Computed values

With rMS-RPBEl, we obtain for CuAu3 (Pmmn, orthorhombic) a cell volume per atom of 16 Å3/atom. Measurements on CuAu3 (Pm-3m) find a volume of 17.07 Å³/atom (diffraction).
With DFT-HSE06, we obtain for SrBaPBr (R3m, rhombohedral) a calculated Eg of 2.2 eV.
Calculations on AgAsF4 (P4/mmm, tetragonal) with RS-DDH yield a calculated Eg of 4.1 eV.
Calculations on Sn2Ge5Se7 (R-3m, rhombohedral) (+1.5% (0001) biaxial strain) with MACE-MPA-0 (machine-learned potential) yield a strain energy of 2.248 meV atom⁻¹ and a ⟨σ∥⟩ (tension positive) of 0.992 GPa.